Simulation summary

compound; space group; system; lab value; theory; remark; result
TiNbN2; No. 187; (11-20)-oriented surface, 4.4 Å thick layer; -; PW91; doubtful: it includes the strain energy of another functional's geometry; specific surface energy 2.7 J/m2
ordered SrHf0.5Ti0.5O3; No. 123; -; -; DFT (PBEsol); -; E_form -3.4 eV per atom
MnFeNi2; No. 47; (110)-oriented surface, 8.3 Å thick layer; -; WC; doubtful: it includes the strain energy of another functional's geometry; specific surface energy 1.2 J/m2
ScCdInO4; No. 160; (11-20)-oriented surface, 8.7 Å thick layer; -; DFT (PBE); -; calculated energy band gap 1.4 eV
SnSiGeO6; No. 1; neutral V_O center (site 5 of 6), 27 atoms per supercell, pure elements as reference; -; PBE+D3(BJ); doubtful: it includes the strain energy of another functional's geometry; energy of formation 2.6 eV
MnP; No. 62; neutral P_Mn center, supercell of 32 atoms; -; DFT (PBEsol); -; "density of states within about 0.4 eV of the Fermi energy 0.740 states/eV per atom; DOS spin polarization near EF -10.39 %; net spin magnetisation per cell 12.94 Bohr magnetons; highest spin magnetic moment among all atomic sites 1.412 Bohr magnetons"
InAs; Imm2; neutral As vacancy, under +2.25% of biaxial strain in the (110) plane, 32-atom cell, As-rich; -; DFT (r2SCAN); doubtful: it includes the strain energy of another functional's geometry; energy of formation 2.9 eV
SnPbSi4Ge6; Cm; (010) surface, 6.1 Å film; -; SevenNet-0 (machine-learned potential); -; specific surface energy 0.7 J/m2
PdNi; No. 166; -; -; DFT (LDA); -; magnetic moment per atom 0.5 μB/atom
TiAl2; Cmcm; (001) surface, 7.5 Å film; -; DFT (PBEsol); -; calculated energy band gap 0.0 eV
ordered GeS0.2Te0.8; No. 8; (010)-oriented surface, 8.1 Å thick layer; -; DFT (PBE); doubtful; calculated direct band gap 0.708 eV
TaS2; R-3m; sheet, 2 layers; -; DFT (LDA); -; cleavage energy Ecl 0.3 J/m2
NaAlSSe; No. 160; -; -; PBE0@PBE; -; calculated energy band gap 3.4 eV
RbGdSe2; R-3m; (11-20) surface, 4.2 Å film; -; DFT (PBEsol); -; E_vac − E_CBM 3.2 eV
TlGaSeTe; No. 160; 2D form, 1-layer; -; DFT (LDA); -; density of states within about 0.2 eV of the Fermi energy 0.112 states/eV per atom
Ni2MnIn; Fm-3m; -; a = 6.075 Å (diffraction); DFT (PBE); -; "lattice parameter a 6.054 Å; ρ 8.596 g/cc; mean NN distance 2.621 Å; minimum nearest-neighbour distance 2.621 Å"
beta-Sn; I41/amd; (110) surface, 12.4 Å film; Sn (I41/amd): mean surface energy = 0.69 J/m²; DFT (LDA); doubtful: it includes the strain energy of another functional's geometry; specific surface energy 0.7 J/m2
rock-salt PbSe; -; neutral Se_Pb center, Pb-rich limit, 32-atom supercell; -; DFT (PBEsol); doubtful: it includes the strain energy of another functional's geometry; energy of formation 3.8 eV
MgZn5S6; No. 8; neutral V_S center (site 4 of 6), supercell of 36 atoms; -; DFT (PBE); -; "mean outward displacement of first-shell atoms from the defect site -0.208 Å; maximum host-atom displacement Δr_max 0.556 Å"
Tl3Al2GaSe5Te; No. 8; -; -; r2SCAN+D3(BJ); -; calculated energy band gap 1.0 eV
K2CuAs; No. 63; (010)-oriented surface, 7.6 Å thick layer; -; DFT (PBE); -; specific surface energy 0.4 J/m2
GeCSi10; No. 1; neutral V_Si center (site 3 of 10), 36 atoms per supercell, pure elements as reference; -; DFT (LDA); doubtful: it includes the strain energy of another functional's geometry; energy of formation 3.1 eV
Ga2AlP2Sb; -; (11-20)-oriented film, ca. 8 Å thick, in the ordered crystal's own setting, outermost Sb sites occupied by Bi; -; DFT (PBEsol); -; E_vac − E_CBM 4.0 eV
cubic Nb3Sn; -; As_Sn center, substitution level 1/8; -; DFT (PBEsol); -; substitution energy E_sub -0.7 eV